rhombohedral Cs₄ZnSb₂ in R3̄m, no. 166 | r2SCAN+rVV10 | atomic volume: 51 Å^3/atom
hexagonal titanium dibromide in P6₃/mmc, no. 194 | HSE | computed band-gap energy: 1.0 eV
monoclinic Sc₆ZrN₇ in C2/m, no. 12 | r²SCAN | phonon-limited resistivity at 300 K along the most conductive direction (r2SCAN): 13.01 uOhm cm | resistivity anisotropy ρ_max/ρ_min (r2SCAN): 1.19 | phonon-limited resistivity at 77 K from the Ziman formula (r2SCAN): 0.38 uOhm cm | temperature coefficient of the phonon-limited resistivity at 300 K: 0.543 % per K | τ_Drude (300 K, r2SCAN): 23.5 fs | intraband plasma energy at the r2SCAN level: 3.89 eV
monoclinic Ca₅Ge₂N₆ in C2/m, no. 12, (101̄) surface plane | r²SCAN (remark: perhaps lowered by a distortion) | surface energy per unit area: 1.0 J/m²
pseudobrookite-type Sc₂TiO₅, temperature: 300, carriers: holes, doping: 19 | AMSET in r2SCAN | p-type carrier mobility at 300 K computed with AMSET: 21 cm²/Vs | thermoelectric power from AMSET for 10¹⁹ holes/cm³ at 300 K: 368 μV K⁻¹ | (S²σ)_max for hole doping (AMSET, T = 300 K): 13.2 μW/(cm K²)
orthorhombic V₂Zn in Fmmm, no. 69 | r²SCAN | mass density: 6.92 g/cm3 | energy above the lowest-energy combination of other phases: -5 meV per atom | cohesive energy Ec: 3.65 eV atom⁻¹ | electronic DOS g(EF): 0.70 per eV per atom
orthorhombic La₂Rh₅PdB₄ in Pmmm, no. 47 | r²SCAN | compression modulus: 202 GPa
hexagonal Y₅Ge₃ in P6₃/mcm, no. 193 | r²SCAN | mass density: 5.46 g/cm3 | energy above the lowest-energy combination of other phases: -41 meV per atom | cohesive energy Ec: 4.96 eV atom⁻¹ | electronic DOS g(EF): 0.49 per eV per atom [experimental value: density 5.4 g/cm³ (hexagonal)]
monoclinic TiTaO₄ in P2₁/c, no. 14, double counting: following, bands: r2scan, kelvin: 600, wavelength: 5000 | r2SCAN+DMFT at 600 K with no U on the anions, paramagnetic, at long wavelengths | long-wavelength index of refraction from dynamical mean-field theory: 2.55
orthorhombic HoTaF₈ in Cccm, no. 66 | HSE06, on the structure from r2SCAN | high-frequency dielectric constant (HSE06): 2.00
PbSeO3 in P41 | r²SCAN | atomic volume: 16 Å^3/atom [experimental value: PbSeO3 (P21/m): volume 15.93 Å³/atom (diffraction)]
Ta7W in Im-3m | r²SCAN | compression modulus: 216 GPa
monoclinic magnesium metavanadate in C2/m, no. 12, temperature: 300 | Boltzmann equation in PET-MAD, on a structure that the potential relaxed and DFT didn't | coherence fraction κC/κL at 300 K (MLIP, BTE): 12.40 % | proportion of heat-carrying phonon scattering due to 4-phonon interactions at 300 K (Peierls-Boltzmann equation, machine-learning force field): 8.9 % | phonon mean free path at 50% cumulative lattice thermal conductivity at 300 K (BTE, machine-learning potential): 4.9 nm | κph(300 K) along a from Boltzmann transport with a machine-learned force field: 4.10 W m⁻¹ K⁻¹ | κ_lat along the b axis at 300 K from the phonon Boltzmann equation with a machine-learned potential: 6.19 W m⁻¹ K⁻¹ | κL along c at 300 K (MLIP-BTE): 3.78 W m⁻¹ K⁻¹
rhombohedral samarium orthoferrite in R3c, no. 161 | r2SCAN+U | min. optical phonon freq. (Γ point): 92 1/cm
tetragonal Cd₃ZnS₄ in I4̄2m, no. 121 | r²SCAN | conduction-band density of states effective mass: 0.17 mₑ | density of states effective mass of holes mdh: 2.01 mₑ | closest approach in energy of the next band to the lowest conduction band in the vicinity of the CBM: 2.03 eV | minimum directional electron effective mass: 0.17 mₑ | effective electron mass mn* in the direction of largest mass: 0.18 mₑ | absolute CBM offset between spin channels: 0.00 eV
trigonal ScTe₂ in P3̄m1, no. 164 | r²SCAN | mass density: 5.31 g/cm3 | energy above the lowest-energy combination of other phases: 162 meV per atom | cohesive energy Ec: 3.89 eV atom⁻¹ | electronic DOS g(EF): 0.60 per eV per atom
monoclinic Ga₄OSe₄ in P2/m, no. 10 | r²SCAN | computed min. direct gap: 2.29 eV
pyrochlore cadmium pyroniobate | HSE | computed min. direct gap: 4.09 eV | computed band gap including spin-orbit coupling: 3.59 eV | mass density: 6.22 g/cm3 | energy above the lowest-energy combination of other phases: 13 meV per atom [experimental value: density 6.28 g/cm³ (cubic, 298 K)]
Sc4O3N in Pm-3m | r²SCAN | logarithmic moment ω_log of the Eliashberg spectral function at the r2SCAN level: 35.4 meV | r2SCAN London penetration depth λL in the clean limit: 38 nm | ξ0 (clean limit, r2SCAN): 139 nm | superconducting gap variation over the Fermi surface (r2SCAN): 50 % | r2SCAN-calculated λ × mean-squared phonon energy: 861 meV² | depairing current density Jd of the defect-free crystal: 49 MA/cm²
La16Al15SbO48 in R3, (10-14) surface | r²SCAN | surface energy per unit area: 1.3 J/m²
cubic NiGa₂ in Fm3̄m, no. 225, spin-orbit: if heavy | isotropic Eliashberg theory in r2SCAN | r2SCAN-based isotropic Migdal–Eliashberg critical temperature corrected for spin-orbit interaction where applicable: 0.4 K
trigonal Ca₃Cu₂Zn₂Sb₄ in P3̄m1, no. 164 | r²SCAN | G: 28 GPa | elastic modulus (E): 71 GPa
monoclinic NaAuGa₂S₄ in Cm, no. 8 | r2SCANh | enthalpy of formation: -0.8 eV atom⁻¹
cubic Fe₇Ga in Im3̄m, no. 229 | r²SCAN | compression modulus: 174 GPa